Calculated properties

## tetragonal chromium monoboride, spin-orbit: if heavy
phonons alone in r2SCAN, at 300 K results
resistivity due to phonon scattering at room temperature, calculated with the r2SCAN functional and any correction for spin-orbit interaction: 14.16 micro-ohm cm
electron λ_mfp (300 K, r2SCAN, any SOC correction applied): 7.1 nm

## ferric titanate (space group C2/c, no. 15)
DFT-HSE06 results
volume: 10.4 A^3/atom
observed: volume = 10.43 Å³/atom (diffraction)

## HfIn3Li3Ni4PbTiZr2 (space group Cm, no. 8), temperature: 300
Boltzmann equation in PET-OMat, on a structure that the potential relaxed and DFT didn't results
average κL at room temperature (MLIP, BTE): 3.87 W m-1 K-1
largest eigenvalue of the κl tensor at room temperature (MLIP + BTE): 4.03 W m-1 K-1
lowest directional lattice thermal conductivity at room temperature from the Boltzmann transport equation with a machine-learning interatomic potential: 3.75 W m-1 K-1
anisotropy factor κ_lat(max)/κ_lat(min) at room temperature from the BTE with MLIP force constants: 1.07
Tr(κL)/3 of the isotope-pure crystal at room temperature from the phonon Boltzmann equation with an ML interatomic potential: 3.95 W m-1 K-1
mean relative phonon linewidth at room temperature (BTE, machine-learning potential): 0.78 %

## Cs2SnGe (space group P-42c), (001) surface
DFT-r2SCAN results
E_vac − E_VBM: 2.38 eV

## marcasite-type osmium diantimonide
DFT-r2SCAN results
total magnetic moment per atom: 0.00 μ_B/atom

## (01-11) C3Sc2Ti surface (space group P-3m1, no. 164)
DFT-r2SCAN results
surface energy γ: 0.55 J/m2

## trisodium vanadate (space group Pmn2_1, no. 31), temperature: 300
Boltzmann equation in PET-MAD, on a structure that the potential relaxed and DFT didn't results
average κL at room temperature (MLIP, BTE): 3.28 W m-1 K-1
largest eigenvalue of the κl tensor at room temperature (MLIP + BTE): 3.73 W m-1 K-1
lowest directional lattice thermal conductivity at room temperature from the Boltzmann transport equation with a machine-learning interatomic potential: 2.54 W m-1 K-1
anisotropy factor κ_lat(max)/κ_lat(min) at room temperature from the BTE with MLIP force constants: 1.47
Tr(κL)/3 of the isotope-pure crystal at room temperature from the phonon Boltzmann equation with an ML interatomic potential: 3.28 W m-1 K-1
mean relative phonon linewidth at room temperature (BTE, machine-learning potential): 4.32 %

## ZnNi17O18(SeO3)2 (space group R-3m), temperature: 300
Boltzmann equation in r2SCAN+U results
r2SCAN+U average phonon linewidth-to-frequency ratio at room temperature: 1.6 %
off-diagonal share of the phonon thermal conductivity at room temperature in an r2SCAN+U BTE calculation: 7.09 %

## (3-1-24) CaNd6Sc7Te14 surface (space group R-3, no. 148)
DFT-r2SCAN results
surface energy γ: 0.42 J/m2

## zinc-blende GeSi (space group F-43m), temperature: 300
DFT-r2SCAN results
maximum directional lattice thermal conductivity at room temperature from the Boltzmann transport equation with r2SCAN: 136.20 W m-1 K-1
average LTC at room temperature excluding isotope scattering, from r2SCAN Boltzmann transport calculations: 205.83 W m-1 K-1
Γ_4ph/Γ_total of heat-carrying phonons at room temperature (r2SCAN, BTE): 11.8 %
MFP below which phonons contribute 50% of κ_lat at room temperature (r²SCAN, BTE): 885.5 nm
lattice thermal conductivity κa at room temperature from r2SCAN BTE calculations: 136.20 W m-1 K-1
κL along b at room temperature (r2SCAN, phonon BTE): 136.20 W m-1 K-1

## MgSi2P2Cl2 (space group R-3m), temperature: 300
HSE06+D3 results
component of the lattice thermal conductivity tensor along c at room temperature (DFT-HSE06, BTE): 1.60 W m-1 K-1

## HfSiO4 (space group I41/amd)
DFT-HSE06 results
theoretical Eg: 7.27 eV
observed: HfSiO4 (amorphous): band gap = 6.0 eV